Simulation summary

crystal  space group  method  remark  result  experimental value
Co2TiGa  Fm-3m  BEEF-vdW  -  volume 12.6 Å³/atom  volume 12.50 Å³/atom (diffraction)
InF3  R-3c, No. 167  DFT-r2SCAN  -  formation energy -2.81 eV/atom  formation enthalpy -1189.9 kJ/mol (298 K)
Nb2Mn4O9  P-3c1, No. 165  PBE0  -  lattice constant a 5.309 Å; lattice constant c 14.309 Å  a = 5.177, c = 14.168 Å (diffraction)
HgGdCsSe3  Cmcm, No. 63  AM05  -  lattice constant a 4.279 Å; lattice constant b 16.180 Å; lattice constant c 11.042 Å  a = 4.276, b = 15.877, c = 11.114 Å (153 K, diffraction, on the paper's own axes)
covellite CuS  -  r2SCAN-L  the same as without the splitting, since it is a metal in r²SCAN-L  highest phonon at Γ with LO-TO splitting 424 cm⁻¹  -
layered perovskite RuSr2O4  -  DFT-HSE06  -  calculated band gap 1.56 eV  -
Cr2AlC MAX phase  P63/mmc  vdW-DF3-opt2  -  formation energy -0.21 eV/atom  -
orthorhombic I  Cmce  DFT (LDA)  -  volume 36.9 Å³/atom  volume 41.15 Å³/atom (100 K, diffraction)
wolframite-type MoMnO4  -  r2SCAN+D4, with HSE06's ε∞  -  static dielectric constant 17.5  MoMnO4 (C2/m): static permittivity 9.32 (polycrystal, 97% dense, microwave dielectric measurement)
hcp Tb  P63/mmc, No. 194  rVV10  -  bulk modulus 42 GPa  bulk modulus 38.7 GPa (α, close-packed hexagonal, 300 K)
Fe2Se3O9  P63/m, No. 176  DFT-PBE  -  spin moment of Fe 3.65 μB  -
SnCdTl2Se4  I-42m, No. 121  AM05  -  lattice constant a 8.075 Å; lattice constant c 6.858 Å  a = 8.049, c = 6.857 Å (polycrystal, powder X-ray diffraction)